Computed values

Cu₂InAlSeS₃ in P1
functional: PET-OMAD-S+D3(BJ) (machine-learned potential)
atomic volume: 20 Å³/atom

La₄Sc in R-3m, pressure: 1.5 GPa
functional: PET-MAD-S 1.6 (machine-learned potential)
atomic volume: 32 Å³/atom

Mg2Sc2MoWO8 in C2/m, +0.75% uniaxial strain along [010]
functional: HSE06
remark: not the ground state
atomic volume: 12 Å³/atom

PdTe in R3m
functional: HSE06
atomic volume: 22 Å³/atom
lab value: PdTe (P63/mmc): volume 21.17 Å³/atom (diffraction)